[DFT (PBEsol)] Cu4K2Na2SeTe3 [Cm]: B_0 = 36 GPa
[SevenNet-l3i5 (machine-learned potential)] SiYZn [I4_1md]: C44 = 38.67 GPa, polycrystalline Poisson's ratio ν (Hill average) = 0.300, polycrystalline longitudinal sound velocity = 5.198 km s⁻¹, polycrystalline transverse sound velocity = 2.776 km s⁻¹, elastic-constant Debye temperature T_D = 340.7 K
[DD-RSH-CAM] zincblende MgTe: calculated minimum vertical band gap = 3.747 eV; vs observed: band gap 3.5 eV (quoted in the Experimental column of Table 1)
[MACE-MPA-0 (machine-learned potential)] SiTa2 [I4/mcm], under uniaxial strain of +2.4% in the [100] direction, other dimensions fixed: frequency of the lowest Γ-point optical mode (negative values denote imaginary frequencies) = 78.82 cm-1
[rev-vdW-DF2] AlPS4 [I222]: atomic volume = 24.3 Å^3/atom; vs observed: AlPS4 (P222): volume 23.99 Å³/atom (diffraction)
[r2SCAN meta-GGA] Zr3TiSi4 [Pm]: room-temperature resistivity = 21.8 uOhm cm
[SevenNet-l3i5+D3(BJ) (machine-learned potential)] BiI6Rh [C2], -2.25% axial strain in the [100] direction: E_strain = 1.395 meV/atom, applied uniaxial stress (σ > 0 for tension) = -0.534 GPa
[HSE06 hybrid DFT] AgI5Zn2 [P1], under 3 GPa pressure: calculated bandgap energy = 3.18 eV
[r2SCAN meta-GGA] Sn3SSe3Te2 [P3m1]: calculated bandgap energy = 0.00 eV
[PET-OMat-S+D3(BJ) (machine-learned potential)] AlCoMn2 [F-43m]: atomic volume = 11.3 Å^3/atom
[HSE06 hybrid DFT] FLuO3Se [P2_1/m]: atomic volume = 16.2 Å^3/atom
[HSE06 hybrid DFT] PbNb2O6 [C2/m], +3% biaxial strain in the (001) plane: atomic volume = 15.3 Å^3/atom; vs observed: unstrained PbNb2O6 (R3m): volume 13.62 Å³/atom (diffraction)